Computed values

VBa2N3 [Cmce, no. 64] was studied in r²SCAN, where its modulus of elasticity in shear equals 34 GPa and its tensile modulus equals 88 GPa.
Pb2PoTe [R-3m, no. 166] was studied in r²SCAN+rVV10, where its modulus of elasticity in shear equals 26 GPa and its tensile modulus equals 65 GPa.
langasite [P3, no. 143] was studied in r²SCAN, where its modulus of elasticity in shear equals 46 GPa and its tensile modulus equals 118 GPa.
Within r²SCAN, Ba2YCu3O7 [Pmmm] is found to have a modulus of elasticity in shear of 65 GPa and a tensile modulus of 167 GPa. In experiments on it, the shear modulus is 63.09 GPa (powder, 0 K, ultrasonic pulse-echo) and the Young's modulus is 189 GPa (orthorhombic, 300 K, TSMG-textured, AFM force spectroscopy).
Within r²SCAN, Tb3GaC [Pm-3m] is found to have a modulus of elasticity in shear of 66.6 GPa and a tensile modulus of 157 GPa.
Within r²SCAN+rVV10, HfAs2 [Pnma] is found to have a modulus of elasticity in shear of 83 GPa and a tensile modulus of 204 GPa.
Within r²SCAN, BeZnO2 [I-42d, no. 122] is found to have a modulus of elasticity in shear of 89 GPa and a tensile modulus of 229 GPa.
Within r²SCAN, YNa3Si6O15 [C2/m, no. 12] is found to have a modulus of elasticity in shear of 38 GPa and a tensile modulus of 98 GPa.
WTbC2 [Pnma, no. 62] was studied in r²SCAN, where its modulus of elasticity in shear equals 121 GPa and its tensile modulus equals 306 GPa.
CoVAs [Pnma, no. 62] was studied in r²SCAN, where its modulus of elasticity in shear equals 107 GPa and its tensile modulus equals 266 GPa.
Within r²SCAN, ZrHf3BN3 [R3m, no. 160] is found to have a modulus of elasticity in shear of 159 GPa and a tensile modulus of 391 GPa.
GaZnPt2 [P4/mmm, no. 123] was studied in r²SCAN+rVV10, where its modulus of elasticity in shear equals 71 GPa and its tensile modulus equals 192 GPa.
Within r²SCAN, SnNi2Dy2 [P4/mbm, no. 127] is found to have a modulus of elasticity in shear of 40 GPa and a tensile modulus of 104 GPa.
Ti5GaSb3 [P63/mcm] was studied in r²SCAN, where its modulus of elasticity in shear equals 76 GPa and its tensile modulus equals 189 GPa.
Within r²SCAN, Nb2HfC2 [R-3m, no. 166] is found to have a modulus of elasticity in shear of 139 GPa and a tensile modulus of 349 GPa.
Zr3GeO8 [P-43m, no. 215] was studied in r²SCAN, where its modulus of elasticity in shear equals 99 GPa and its tensile modulus equals 262 GPa.
PtBaLi2 [R3m, no. 160] was studied in r²SCAN, where its modulus of elasticity in shear equals 14 GPa and its tensile modulus equals 37 GPa.
Within r²SCAN, Nb3Si2 [P4/mbm] is found to have a modulus of elasticity in shear of 121 GPa and a tensile modulus of 303 GPa.
Within r²SCAN, PrCu4Al [Cmmm] is found to have a modulus of elasticity in shear of 48 GPa and a tensile modulus of 126 GPa.
Within r²SCAN, MoWZr [Imma, no. 74] is found to have a modulus of elasticity in shear of 76 GPa and a tensile modulus of 204 GPa.
Within r²SCAN, Co5Fe3 [Cmmm, no. 65] is found to have a modulus of elasticity in shear of 109 GPa and a tensile modulus of 276 GPa.
Mn3Fe3Ga2 [Pmmm] was studied in r²SCAN, where its modulus of elasticity in shear equals 64 GPa and its tensile modulus equals 163 GPa.
Mg3MoO6 [R3] was studied in r²SCAN, where its modulus of elasticity in shear equals 79 GPa and its tensile modulus equals 202 GPa.
LiGe2Te3 [Pnma, no. 62] was studied in r²SCAN+rVV10, where its modulus of elasticity in shear equals 18 GPa and its tensile modulus equals 44 GPa.